[revPBE] dolomite CaMg(CO3)2 (R-3): orientation-averaged shear modulus G = 40.4 GPa, isotropic modulus of elasticity E = 103 GPa, polycrystalline Poisson's ratio ν = 0.281, elastic constant C11 = 172 GPa, elastic constant C12 = 57.5 GPa, elastic constant C13 = 45.2 GPa; vs experiment: shear modulus 45.7 GPa (295 K, Voigt-Reuss-Hill average of measured elastic constants), Young's modulus 116.6 GPa (dolomite), Poisson's ratio 0.3 (dolomite, isotropic polycrystalline average), C11 205 GPa (ultrasonic), C12 71 GPa (dolomite, 298 K), C13 57.4 GPa (ultrasonic)
[rVV10] FeAl (Pm-3m): orientation-averaged shear modulus G = 97.2 GPa, isotropic modulus of elasticity E = 247 GPa, polycrystalline Poisson's ratio ν = 0.271, elastic constant C11 = 254 GPa, elastic constant C12 = 142 GPa, elastic constant C13 = 142 GPa; vs experiment: Young's modulus 259 GPa (B2)
[r2SCANh] γ-Ni2SiO4: orientation-averaged shear modulus G = 113 GPa, isotropic modulus of elasticity E = 291 GPa, polycrystalline Poisson's ratio ν = 0.291, elastic constant C11 = 386 GPa, elastic constant C12 = 155 GPa, elastic constant C13 = 155 GPa; vs experiment: shear modulus 106 GPa (spinel, single crystal, 298 K), C11 366 GPa (single crystal, 293 K, Brillouin spectroscopy), C12 155 GPa (spinel, single crystal, 298 K); Ni2SiO4 (olivine, Pnma): Poisson's ratio 0.29 (single crystal, 298 K, Hill average of single-crystal constants, Brillouin scattering)
[BEEF-vdW] half-Heusler SnNiZr: orientation-averaged shear modulus G = 70.3 GPa, isotropic modulus of elasticity E = 176 GPa, polycrystalline Poisson's ratio ν = 0.249, elastic constant C11 = 222 GPa, elastic constant C12 = 63.8 GPa, elastic constant C13 = 63.8 GPa; vs experiment: shear modulus 85 GPa (half-Heusler, isotropic polycrystal, printed as c44, RUS), Young's modulus 214 GPa (half-Heusler, polycrystal, RUS), Poisson's ratio 0.249 (half-Heusler, polycrystal, RUS)
[r2SCAN+D4] Ga2Au (Fm-3m, No. 225): orientation-averaged shear modulus G = 19.2 GPa, isotropic modulus of elasticity E = 53.9 GPa, polycrystalline Poisson's ratio ν = 0.405, elastic constant C11 = 112 GPa, elastic constant C12 = 86.0 GPa, elastic constant C13 = 86.0 GPa
[HSE06+D3] Al2ZnO4 spinel: orientation-averaged shear modulus G = 112 GPa, isotropic modulus of elasticity E = 287 GPa, polycrystalline Poisson's ratio ν = 0.283, elastic constant C11 = 315 GPa, elastic constant C12 = 174 GPa, elastic constant C13 = 174 GPa; vs experiment: shear modulus 95.1 GPa (gahnite, Voigt-Reuss-Hill average, Brillouin scattering), Young's modulus 242 GPa (spinel, ceramic, fully dense), C11 295 GPa (spinel, single crystal, 298 K, Brillouin scattering), C12 163 GPa (spinel, single crystal, 298 K, Brillouin scattering)
[HSEsol] Cd2SiO4 (Fddd, No. 70): orientation-averaged shear modulus G = 47.5 GPa, isotropic modulus of elasticity E = 128 GPa, polycrystalline Poisson's ratio ν = 0.343, elastic constant C11 = 201 GPa, elastic constant C12 = 70.3 GPa, elastic constant C13 = 145 GPa
[LDA] TiOCl (Pmmn, No. 59): orientation-averaged shear modulus G = 35.0 GPa, isotropic modulus of elasticity E = 83.9 GPa, polycrystalline Poisson's ratio ν = 0.199, elastic constant C11 = 163 GPa, elastic constant C12 = 4.9 GPa, elastic constant C13 = 18.3 GPa
[r2SCAN] Pt (Fm-3m): orientation-averaged shear modulus G = 50.3 GPa, isotropic modulus of elasticity E = 142 GPa, polycrystalline Poisson's ratio ν = 0.413, elastic constant C11 = 331 GPa, elastic constant C12 = 243 GPa, elastic constant C13 = 243 GPa; vs experiment: shear modulus 64.1 GPa, Young's modulus 170 GPa (fcc, 293 K), Poisson's ratio 0.38 (polycrystal, 295 K), C11 347 GPa (cubic, single crystal, 298 K), C12 250.7 GPa (single crystal, 300 K)
[vdW-DF3-opt2] hexagonal close-packed Zr: orientation-averaged shear modulus G = 32.4 GPa, isotropic modulus of elasticity E = 87.7 GPa, polycrystalline Poisson's ratio ν = 0.352, elastic constant C11 = 148 GPa, elastic constant C12 = 68.5 GPa, elastic constant C13 = 71.5 GPa; vs experiment: shear modulus 36 GPa (polycrystal, 298 K, arc-melted sponge Zr, dynamic), Young's modulus 94.5 GPa (hexagonal, 298 K), Poisson's ratio 0.35 (α), C11 143.4 GPa (hcp, single crystal, 298 K), C12 72.8 GPa (hcp, single crystal, 298 K), C13 65.3 GPa (single crystal, 298 K)
[BLYP] skutterudite Ru4LaSb12: orientation-averaged shear modulus G = 43.1 GPa, isotropic modulus of elasticity E = 109 GPa, polycrystalline Poisson's ratio ν = 0.261, elastic constant C11 = 154 GPa, elastic constant C12 = 37.3 GPa, elastic constant C13 = 37.3 GPa; vs experiment: C11 167.6 GPa (single crystal, 77 K, ultrasound)
[vdW-DF3-opt2] rock salt LiF: orientation-averaged shear modulus G = 53.8 GPa, isotropic modulus of elasticity E = 130 GPa, polycrystalline Poisson's ratio ν = 0.204, elastic constant C11 = 129 GPa, elastic constant C12 = 45.1 GPa, elastic constant C13 = 45.1 GPa; vs experiment: shear modulus 48 GPa (cubic, 293 K, polycrystal average from single-crystal data), Young's modulus 110 GPa, Poisson's ratio 0.225, C11 112 GPa (293 K), C12 46 GPa (293 K)
[PBE0] Ca4LaO10B3 (Cm, No. 8): orientation-averaged shear modulus G = 41.7 GPa, isotropic modulus of elasticity E = 110 GPa, polycrystalline Poisson's ratio ν = 0.316, elastic constant C11 = 159 GPa, elastic constant C12 = 65.0 GPa, elastic constant C13 = 79.0 GPa
[HSE06+D3] cubic Laves phase Al2La (Fd-3m, No. 227): orientation-averaged shear modulus G = 55.2 GPa, isotropic modulus of elasticity E = 134 GPa, polycrystalline Poisson's ratio ν = 0.216, elastic constant C11 = 168 GPa, elastic constant C12 = 33.9 GPa, elastic constant C13 = 33.9 GPa; vs experiment: C11 144 GPa
[optB88-vdW] CrOCl (Pmmn, No. 59): orientation-averaged shear modulus G = 31.1 GPa, isotropic modulus of elasticity E = 76.1 GPa, polycrystalline Poisson's ratio ν = 0.223, elastic constant C11 = 151 GPa, elastic constant C12 = 29.1 GPa, elastic constant C13 = 16.4 GPa
[LAK] chalcopyrite CdGeAs2 (I-42d): orientation-averaged shear modulus G = 28.2 GPa, isotropic modulus of elasticity E = 72.2 GPa, polycrystalline Poisson's ratio ν = 0.280, elastic constant C11 = 81.5 GPa, elastic constant C12 = 42.8 GPa, elastic constant C13 = 42.8 GPa; vs experiment: shear modulus 28 GPa, Young's modulus 74 GPa, Poisson's ratio 0.315, C11 98 GPa (single crystal), C12 60.5 GPa (single crystal), C13 59.7 GPa (chalcopyrite, single crystal, 290 K, ultrasonic wave velocity)